LDA gives GaIr<sub>2</sub>Sc<sub>3</sub> in No. 123 a calculated band gap E<sub>g</sub> of 0.00 eV.

r2SCAN gives Al<sub>2</sub>NbRu<sub>3</sub> in No. 65 a calculated band gap E<sub>g</sub> of 0.00 eV.

HSE12 gives Al<sub>3</sub>AsGaSb<sub>3</sub> in No. 25 a calculated band gap E<sub>g</sub> of 1.43 eV.

HISS predicts that PtTa<sub>2</sub>Ti in No. 40 has a calculated band gap E<sub>g</sub> of 0.00 eV.

r2SCAN+SOC predicts that AlGe<sub>2</sub>LaPt in No. 107 (on the lattice of LaPtGe2Si) has a calculated band gap E<sub>g</sub> of 0.00 eV.

LDA gives In<sub>4</sub>NP<sub>3</sub> in No. 38 a calculated band gap E<sub>g</sub> of 0.00 eV.

BEEF-vdW gives In3GaAs4 in P-4m2 a calculated band gap E<sub>g</sub> of 0.00 eV. Experiment gives In0.75Ga0.25As (alloy, F-43m) a band gap of 0.57 eV (12 K, band-to-band photoluminescence peak).

SCAN gives F<sub>6</sub>KTa in No. 225 a calculated band gap E<sub>g</sub> of 7.14 eV.

PBEsol predicts that B5N3PAs in Imm2 (+4.5% biaxial strain in the (100) plane) has a calculated band gap E<sub>g</sub> of 0.00 eV.

GW (G₀W₀@r2SCAN) predicts that Pb<sub>3</sub>STe<sub>2</sub> in No. 164 has a calculated band gap E<sub>g</sub> of 0.98 eV.

RS-DDH gives AlCsTe<sub>2</sub> in No. 40 a calculated band gap E<sub>g</sub> of 3.58 eV.

vdW-DF-cx predicts that Al<sub>2</sub>Cs<sub>2</sub>SSe<sub>3</sub> in No. 6 has a calculated band gap E<sub>g</sub> of 2.83 eV.